| formula | space group | system | functional | remark | result | expt. |
|---|---|---|---|---|---|---|
| Sn3Ge5Se5Te3 | Pm | neutral Ge vacancy (site 2 of 5), 32-atom cell | r2SCAN50 | - | calculated gap between filled and empty levels 0.000 eV | - |
| InMnI3 | - | (110)-oriented slab, thickness t ≈ 8 Å (ordered-cell indices) | HSE12 | not the ground state | largest spin moment on one atom 4.591 μB | - |
| CaY3 | - | (0001)-oriented slab, t_film ≈ 11 Å, surface ∥ parent {0001}_hex, La replacing the outermost Ca | LDA | - | density of states within about 0.2 eV of the Fermi level 1.986 states/eV per atom | - |
| Be2Hf | #191 | - | HSE | doubtful: it includes the strain energy of another functional's geometry | energy of formation -0.19 eV/atom | - |
| GeSi3C3Sn | Amm2 | N substituting for C (4-fold site), 1 in 12 | r2SCAN-L | - | density of states within about 0.4 eV of the Fermi level 0.065 states/eV per atom | - |
| MgZn3Hf4N8 | C2 | - | r²SCAN | - | onset of strong absorption (10 per μm) 3.882 eV; reflectance at 589 nm 19.70 %; refractive index at 589 nm 2.596; extinction coefficient at 589 nm 0.000; refractive index at 193 nm 2.570; extinction coefficient at 193 nm 1.996 | - |
| Ti2In3 | #83 | substitutional Zr on the Ti site (ZrTi), sublattice concentration 1/12 | GGA-PBEsol | - | substitution energy -0.43 eV | - |
| TiCo3 (0001) surface | #194 | 10.3 Å thick layer | PBEsol+DMFT | - | largest lasting moment of a d shell in the paramagnet 0.545 μB; largest instantaneous moment of a d shell 1.623 μB; mass enhancement of the quasiparticles 1.796 | - |
| Zr3Ti2TaN6 (010) surface | #12 | 14.0 Å thick layer | GGA-PBEsol | - | surface energy 2.68 J/m2 | - |
| Ga2AlAsTe3 | Cm | (010) surface, 6.1 Å film | PET-OMat-S (machine-learned potential) | - | surface energy 0.35 J/m2 | - |
| InHS | #2 | neutral H-site vacancy (VH), vs. pure elements, 24 atoms/cell | PBEsol+D3 | doubtful: it includes the strain energy of another functional's geometry | defect formation energy 2.18 eV | - |
| CeTiGe (100) surface | #129 | 8.0 Å thick layer | GAM | doubtful | work function 2.90 eV | - |
| Ti3C2Si | P63/mmc | - | vdW-DF3-opt2 | - | density of states within about 0.4 eV of the Fermi level 0.309 states/eV per atom | - |
| Y2ZrSb3 | I4/mmm | Pb substituting for Sb (next to 2 Y and 4 Zr), 1 in 15 | LDA | - | density of states within about 0.4 eV of the Fermi level 0.378 states/eV per atom | - |
| Zr4Ag4Si3Ge5 | #107 | - | r²SCAN | - | density of states within about 0.4 eV of the Fermi level 0.377 states/eV per atom; energy of mixing from ZrAgGe2 and ZrAgSi2 in the P4/nmm structure 9.618 meV/atom | - |
| CaSb | P63/mmc | (10-10) surface, 16.4 Å film | GGA-PBEsol | doubtful: the cells may differ in a second way, such as a distortion that only some of them made, so their differences needn't come from the stated change | surface energy 0.51 J/m2 | - |
| CaPd6Bi | #123 | substitutional Eu on the Ca site (EuCa), sublattice concentration 1/4 | PET-OMat-S (machine-learned potential) | - | substitution energy -0.13 eV | - |
| CdHgSTe | Pm | neutral Te-on-S antisite (next to 2 Cd and 2 Hg), 24-atom cell | GGA-PBEsol | - | calculated gap between filled and empty levels 0.000 eV | - |
| Y2CdSe4 | #141 | substitutional Bi on the Se site (BiSe), sublattice concentration 1/16 | GGA-PBEsol | doubtful | net spin moment of the cell 0.137 μB; largest spin moment on one atom 0.040 μB | - |
| La2MnAuN | #123 | - | SevenNet-0 (machine-learned potential) | - | elastic constant C44 21.05 GPa; Poisson's ratio (Hill average) 0.346 | - |
| CrRuFeGe | #160 | neutral Ru-site vacancy (VRu), 32-site supercell | vdW-DF-C09 | doubtful: the moment doesn't fit the electron count, so bands are partly filled on this k-mesh | calculated gap between filled and empty levels 0.000 eV | - |
| CsAuI4O12 | #5 | - | B3LYP | - | calculated widest gap near the Fermi level 4.019 eV; calculated gap between filled and empty levels 4.019 eV | band gap = 2.6 eV |
| Al5PSb4 | #82 | neutral Al-site vacancy (VAl) (next to 1 P and 3 Sb), vs. pure elements, 40 atoms/cell | PET-OMat-S (machine-learned potential) | - | defect formation energy 2.74 eV | - |
| Mo2AlC (11-20) surface | #160 | 4.5 Å thick layer | LDA | - | work function 4.28 eV | - |
| Mg4In2N | I41/amd | (110) surface, 6.2 Å film | HSE | - | calculated band gap 0.00 eV | - |
| HfTiAsP | #186 | substitutional Se on the P site (SeP), sublattice concentration 1/8 | HISS | - | density of states within about 0.4 eV of the Fermi level 0.244 states/eV per atom | - |
| Cu2Cr3TaS8 | #10 | substitutional Ti on the Cr site (TiCr) (site 2 of 2), sublattice concentration 1/6 | GGA-PBEsol | not the ground state | lattice constant a 5.742 Å; lattice constant b 6.734 Å; lattice constant c 5.810 Å; mean distance from the doped site to its 6 nearest neighbours 2.438 Å; change in volume per atom -0.293 % | - |
| BaRhIn2 | #63 | - | r²SCAN | - | energy of formation -0.59 eV/atom | - |
| BaPtZn3 (100) surface | #107 | 8.8 Å thick layer | GGA-PBEsol | doubtful: the cells may differ in a second way, such as a distortion that only some of them made, so their differences needn't come from the stated change | surface energy 0.66 J/m2 | - |
| RhNi5Cu6 (001) surface | #10 | 6.1 Å thick layer | GGA-PBEsol | - | surface energy 2.01 J/m2 | - |
| KNa2ScBr6 | #146 | neutral Na-site vacancy (VNa) (site 2 of 2), 40-site supercell | HSE | - | calculated widest gap near the Fermi level 3.814 eV; calculated gap between filled and empty levels 0.596 eV; net spin moment of the cell 1 μB; largest spin moment on one atom 0.169 μB | - |
| LaMnSiN | #129 | - | PBEsol+DMFT | - | largest lasting moment of a d shell in the paramagnet 1.962 μB; largest instantaneous moment of a d shell 2.627 μB | - |